Computed values

MACE-MPA-0 (machine-learned potential) run on orthorhombic HfTa3Se7O (No. 25) finished: average volume per atom = 23.5 A^3/atom
DFT-PBEsol run on monoclinic AlInGa2As4 (No. 6) finished: average volume per atom = 24.1 A^3/atom
DFT-PBE run on Ta2O5 (Cmmm) finished: average volume per atom = 14.1 A^3/atom [experiment: Ta2O5 (Pmmm): volume 12.73 Å³/atom (diffraction)]
DFT-PBEsol run on hexagonal CsMgBr3 (No. 194) finished: average volume per atom = 31.9 A^3/atom
DFT-PBE run on orthorhombic InGaAsSb (No. 25) finished: average volume per atom = 29.7 A^3/atom
DFT-PBEsol run on monoclinic Mg3ZnSSeTe2 (No. 6) finished: average volume per atom = 27.4 A^3/atom
DFT-PBE run on cubic AlV2Re (No. 225) finished: average volume per atom = 14.0 A^3/atom
PET-OMat-S (machine-learned potential) run on CdZn3Se2STe (Cmm2) finished: average volume per atom = 25.6 A^3/atom
SevenNet-0+D3(BJ) (machine-learned potential) run on LiBiO3 (R-3c) finished: average volume per atom = 12.3 A^3/atom
DFT (r2SCAN) run on Li2Ag2SO (Immm) finished: average volume per atom = 17.1 A^3/atom
DFT (r2SCAN) run on cubic Yb4Se3S (No. 221) finished: average volume per atom = 23.9 A^3/atom
DFT-PBE run on monoclinic SnCSi6 (No. 6) finished: average volume per atom = 18.8 A^3/atom
SevenNet-l3i5 (machine-learned potential) run on rhombohedral Lu4IrCuZn2 (No. 166) finished: average volume per atom = 20.2 A^3/atom
PET-MAD-S 1.6 (machine-learned potential) run on monoclinic Cd2HgS2Se (No. 8) finished: average volume per atom = 26.8 A^3/atom
SevenNet-l3i5+D3(BJ) (machine-learned potential) run on alpha-quartz GeO2 (No. 154) finished: average volume per atom = 13.8 A^3/atom [experiment: volume 13.54 Å³/atom (298 K, diffraction)]
DFT (r2SCAN) run on zinc-blende GaSb (F-43m) finished: average volume per atom = 28.8 A^3/atom
DFT-PBEsol run on Cd3ZnHgSeTe4 (C222) finished: average volume per atom = 31.3 A^3/atom
r2SCAN+D3(BJ) run on monoclinic YTaSe6 (No. 6) finished: average volume per atom = 23.5 A^3/atom
SevenNet-l3i5 (machine-learned potential) run on rhombohedral Al2PAs (No. 160) finished: average volume per atom = 22.0 A^3/atom
DFT-PBEsol run on orthorhombic AlCdZr2Ni4In2 (No. 38) finished: average volume per atom = 16.2 A^3/atom
PET-OMAD-S (machine-learned potential) run on rhombohedral Pd4Si3Ge (No. 146) finished: average volume per atom = 14.3 A^3/atom
PET-MAD-S 1.6 (machine-learned potential) run on Hg3ZnSe2Te2 (Pm) finished: average volume per atom = 30.7 A^3/atom
DFT-PBE run on trigonal Mg2SSe (No. 156) finished: average volume per atom = 24.9 A^3/atom
rVV10 run on trigonal ScSn2SbTe5 (No. 156) finished: average volume per atom = 33.0 A^3/atom
DFT-PBE run on trigonal In4As3Sb (No. 156) finished: average volume per atom = 31.3 A^3/atom
MACE-MPA-0+D3(BJ) (machine-learned potential) run on spinel CdGa2O4 finished: average volume per atom = 11.6 A^3/atom
CHGNet 0.3.0 (machine-learned potential) run on orthorhombic TaVO5 (No. 31) finished: average volume per atom = 13.4 A^3/atom [experiment: TaVO5 (Pnma): volume 16.19 Å³/atom (diffraction)]
DFT-PBE run on orthorhombic YRe2GeC (No. 63) finished: average volume per atom = 16.2 A^3/atom
DFT (LDA) run on monoclinic ScAlN2 (No. 12) finished: average volume per atom = 9.6 A^3/atom
DFT-PBE run on BeGa2O4 (P21/m) finished: average volume per atom = 11.6 A^3/atom
rigid-ion Morse (force field) run on tetragonal GeSiO4 (No. 109) finished: average volume per atom = 8.9 A^3/atom
SCAN run on InGa2Al3N6 (Cm) finished: average volume per atom = 11.5 A^3/atom